GGA-PBE predicts that FeRe$_2$CSn in No. 123 (remark: not the ground state) has a density of states N(E) averaged over approximately E$_F$ ± 0.2 eV of 0.885 states/eV per atom, a spin polarization ratio near the Fermi energy of -36.09 % and a maximum spin magnetic moment on a single atom of 1.354 μB. TPSS gives TiSiO$_4$ (titanium orthosilicate) in No. 216 (lattice fixed to that of HfSiO$_4$) a calculated bandgap energy of 3.4 eV. When In0.25Ga0.75As (alloy, F-43m) is measured, the band gap is 1.18 eV (film, strained on GaAs, optical measurement). revTPSS gives ordered In$_{0.25}$Ga$_{0.75}$As in No. 215 a calculated bandgap energy of 0.2 eV. DFT-LDA predicts that SiGe5N8 in Pm (-1% uniaxial strain along [010]) has a conduction-band effective mass of 0.33 m0. GGA-PBE predicts that Mg$_2$CdZnSe$_4$ in No. 166 has a conduction-band effective mass of 0.22 m0. MACE-MPA-0 (machine-learned potential) predicts that B3Al3P5As in Pmm2 has a heat of formation of -0.2 eV per atom. HSE06@PBE gives a two-dimensional (2D) nanosheet of GeBi$_2$Te$_4$ (under an in-plane biaxial strain of +1.6%) (remark: doubtful) a valence band maximum below the vacuum level of 5.5 eV. GGA-PBE gives LuCu$_6$Al$_6$ in No. 71 a density of states N(E) averaged over approximately E$_F$ ± 0.4 eV of 0.280 states/eV per atom. PET-MAD-S 1.6 (machine-learned potential) predicts that CdHgSeTe in No. 160 ((0001) in-plane biaxial strain of +3%) has a wavenumber of the lowest-lying optical phonon at the Brillouin zone centre (negative if imaginary) of 21.94 cm^-1. Experimentally, H2CdO2 (Cm) has a volume of 9.85 Å³/atom (diffraction). PBE+D3(BJ) predicts that H2CdO2 in Cm has a volume of 10 Å³ per atom. PET-OMat-S (machine-learned potential) gives TiSi$_5$C$_6$ in No. 156 (-1% [11$\bar{2}$0] uniaxial strain) an E(ε) − E(0) of 1.352 meV/atom and a tension-positive uniaxial stress of -3.974 GPa. rev-vdW-DF2 gives GeSc$_2$Sb$_2$Te$_7$ in No. 164 a heat of formation of -0.6 eV per atom.